Calculated properties

crystal & symmetry & case & functional & mean atomic volume [Å3/atom] & expt. \\
\hline
monoclinic GdCu$_2$O$_4$ & C2/c, #15 & - & r2SCAN+U & 11.2 & - \\
rhombohedral La$_3$ScO$_6$ & R$\bar{3}$, #148 & - & r2SCAN & 16.5 & - \\
tetragonal AgCd$_2$AlTe$_4$ & I$\bar{4}$, #82 & - & r2SCAN & 32.9 & - \\
InAsS & Pnma & - & rev-vdW-DF2 & 24.9 & - \\
monoclinic LiLa$_2$OsO$_6$ & P2$_1$/c, #14 & - & r2SCAN & 12.4 & - \\
monoclinic CaSb$_4$O$_9$ & P2/c, #13 & - & HSE06 & 13.8 & - \\
cubic Zr$_3$InC & Pm$\bar{3}$m, #221 & - & r2SCAN & 19.1 & - \\
PuNi3-type YIr$_3$ & - & - & r2SCAN & 17.6 & - \\
ilmenite-type CuVO$_3$ & R$\bar{3}$, #148 & - & r2SCANh & 9.9 & - \\
rhombohedral Mn$_2$CrSbO$_6$ & R3, #146 & - & r2SCAN & 11.3 & Mn2CrSbO6 (P21/c): volume 10.63 Å³/atom (300 K, diffraction) \\
monoclinic CuAuSiO$_3$ & Cm, #8 & no spin & r2SCAN & 13.7 & - \\
rhombohedral Sn$_3$Se$_4$ & R$\bar{3}$m, #166 & - & r2SCAN+rVV10 & 26.2 & - \\
Ca3La2Ge3O12 & Ia-3d & - & r2SCAN & 14.1 & - \\
tetragonal MgGeP$_2$ & I$\bar{4}$2d, #122 & - & r2SCAN+rVV10 & 21.9 & - \\
tetragonal BeCdSn$_2$As$_4$ & I$\bar{4}$, #82 & - & r2SCAN+rVV10 & 24.8 & - \\
cubic NbMo$_3$ & Fm$\bar{3}$m, #225 & - & r2SCAN & 16.1 & - \\
monoclinic MgV$_8$O$_{20}$ & Pm, #6 & - & r2SCAN+rVV10 & 12.2 & - \\
cotunnite-type CaH$_2$ & - & - & optB86b-vdW & 11.6 & volume 12.23 Å³/atom (293 K, diffraction) \\
Ag2HgSnSeS3 & Cm, No. 8 & - & r2SCAN & 25.5 & - \\
trigonal Pb$_2$Bi$_2$Te$_5$ & P$\bar{3}$m1, #164 & - & r2SCAN+rVV10 & 35.2 & - \\
orthorhombic HfTa$_2$C$_3$ & Immm, #71 & - & r2SCAN & 11.5 & - \\
MgTi5O11 & Pnma & - & r2SCAN & 11.6 & - \\
GeAs4O12 & Pbcn & - & r2SCAN & 15.7 & - \\
orthorhombic Y$_5$As$_4$Te & Immm, #71 & - & r2SCAN+rVV10 & 25.3 & - \\
rhombohedral SmZnPO & R$\bar{3}$m, #166 & - & HSE06 & 17.3 & - \\
1T-SiTe$_2$ & - & - & vdW-DF3-opt2 & 27.4 & - \\
C54 TiGe$_2$ & Fddd, #70 & - & PBEsol & 15.5 & volume 15.97 Å³/atom (diffraction) \\
Mg3Ag3Ga8 & Pm-3m & - & r2SCAN & 19.4 & - \\
orthorhombic SmCrO$_3$ & - & - & r2SCAN+U & 11.3 & SmCrO3 (Pm-3m): volume 11.50 Å³/atom (diffraction) \\
orthorhombic TiSiO$_4$ & Cmmm, #65 & - & r2SCAN & 9.1 & - \\
rhombohedral Sc$_3$MgNi$_4$ & R$\bar{3}$m, #166 & - & r2SCAN & 15.1 & - \\
pseudobrookite Sc$_2$TiO$_5$ & - & - & r2SCAN+U+rVV10 & 12.4 & - \\